Simulation summary

r²SCAN predicts that ThCrS₃ (space group Pnma) (remark: not the ground state) has a largest spin moment on one atom of 3.472 μB.
HSE gives a (001) film of AgNiO2 (about 7 Å thick (on the ordered crystal's own axes)) a largest spin moment on one atom of 0.933 μB.
r²SCAN predicts that the (110) surface of Mn2Sn3O8 (space group C2/m) (10.5 Å film) has a largest spin moment on one atom of 4.295 μB.
HSE predicts that the (10-10) surface of Rb2PuCl6 (space group P-3m1) (18.8 Å film) has a largest spin moment on one atom of 3.910 μB.
HSE gives Gd substituting for Ba in scheelite-type BaWO4 (space group I41/a) (12.5% Gd) a largest spin moment on one atom of 6.893 μB.
r²SCAN predicts that a neutral vacancy on the Ti sublattice (V_Ti) (8-fold site) in Ti₃IrCo₂ (space group P4/mmm) (periodic cell with 24 atoms) (remark: doubtful) has a largest spin moment on one atom of 1.299 μB.
GGA-PBEsol predicts that the NaTmS₂O₈ (0 1 0) surface (space group P2₁/m) (6.9-Å-thick slab) has a largest spin moment on one atom of 1.786 μB.
AM05 gives a Co substitutional (Co_Sn) in α-elemental tin (on 1 of 32 sublattice sites) a largest spin moment on one atom of 1.193 μB.
r²SCAN predicts that the (11-20) surface of RbNiBr3 (space group P63/mmc) (14.5 Å film) (remark: not the ground state) has a largest spin moment on one atom of 1.549 μB.
HLE16 gives Ba₂SrReO₆ (space group R3̄) a largest spin moment on one atom of 0.833 μB.
DD-r²SCANH predicts that Mo incorporated on the Al sublattice (Mo_Al) in Rh2O3(II)-type aluminum(III) oxide (6.25% Mo doping) (remark: doubtful: differences from other cells or methods may come from unequal k-meshes, smearings or other settings) has a largest spin moment on one atom of 1.877 μB.
PBEsol+SOC gives H₄FeO₂Br₂ (space group C2/m) a largest spin moment on one atom of 3.522 μB and a largest orbital moment on one atom, in size of 0.109 μB.
r²SCAN predicts that a two-dimensional crystal of NiTa₂F₁₂ (space group P1̄) (thickness 1 layer) has a largest spin moment on one atom of 1.776 μB.
HLE17 predicts that a neutral vacancy on the Cl sublattice (V_Cl) in Rb₂AuCl (space group R3̄m) (periodic cell with 28 atoms) has a largest spin moment on one atom of 0.009 μB.
r²SCAN gives Ba₃NiGe₂O₈ (space group P3̄m1) a largest spin moment on one atom of 1.725 μB.
HSE gives Zn incorporated on the Rh sublattice (Zn_Rh) in RuRhCo (space group P3m1) (on 1 of 9 sublattice sites) a largest spin moment on one atom of 2.240 μB.
r²SCAN gives VAl2B2O7 (space group R32) a largest spin moment on one atom of 2.453 μB.
r²SCAN predicts that Rb2CuF5 (space group P4/mmm) has a largest spin moment on one atom of 1.156 μB.
HSE gives the CoRhF₆ (112̄0) surface (space group R3̄) (7.4-Å-thick slab) a largest spin moment on one atom of 3.269 μB.
GGA-PBEsol gives the BaLaFeO₄ (1 0 0) surface (space group I4mm) (3.8-Å-thick slab) a largest spin moment on one atom of 3.576 μB.
HSE predicts that TmCrO4 (space group I41/amd) (remark: doubtful: the run may have ended in a false, metastable or unconverged electronic or spin state) has a largest spin moment on one atom of 1.945 μB.
HSE gives Cu₃FeS₄ (space group I4̄2m) a largest spin moment on one atom of 3.714 μB.
HSE gives the RbGdO₂ (112̄0) surface (space group R3̄m) (3.5-Å-thick slab) a largest spin moment on one atom of 6.873 μB.
r²SCAN gives KFeMo₂O₈ (space group P3̄m1) a largest spin moment on one atom of 4.076 μB.
HSE12s predicts that tavorite-type LiPVO₄F (remark: doubtful: differences from other cells or methods may come from unequal k-meshes, smearings or other settings) has a largest spin moment on one atom of 1.680 μB.
HISS predicts that Ti incorporated on the vanadium sublattice (Ti_V) in Ba₂V₂O₅ (space group P4/mmm) (on 1 of 8 sublattice sites) has a largest spin moment on one atom of 1.763 μB.
HISS predicts that Ruddlesden-Popper K₃Cu₂F₇ has a largest spin moment on one atom of 0.887 μB.
HSE gives the (11-20) surface of LiCrSe2 (space group R-3m) (11.0 Å film) a largest spin moment on one atom of 3.201 μB.
AK13 gives Sr₃NiIrO₆ (space group R3̄c) a largest spin moment on one atom of 1.598 μB. As measured, it has an ordered moment of 1.5 μB (rhombohedral chain structure (K4CdCl6-type), for Ni, 2 K, neutron powder diffraction).
PBEsol+SOC predicts that NaBa2Ni3O6 (space group Fmmm) has a largest spin moment on one atom of 0.337 μB and a largest orbital moment on one atom, in size of 0.042 μB.
r²SCAN+D3(BJ) predicts that orthorhombic copper metagermanate (remark: not the ground state) has a largest spin moment on one atom of 0.713 μB.
r²SCAN gives Li2MnBr4 (space group Cmmm) a largest spin moment on one atom of 4.612 μB.